First-principles data

TaCl4 in C2/m
functional: vdW-DF-cx
formation energy: -1.48 eV/atom
experiment: formation enthalpy = -705 kJ/mol, or -1.461 eV/atom (monoclinic, 298 K)

wurtzite-stannite CdCu2GeS4
functional: SCAN
volume: 19.7 Å³/atom
experiment: volume = 19.85 Å³/atom (diffraction)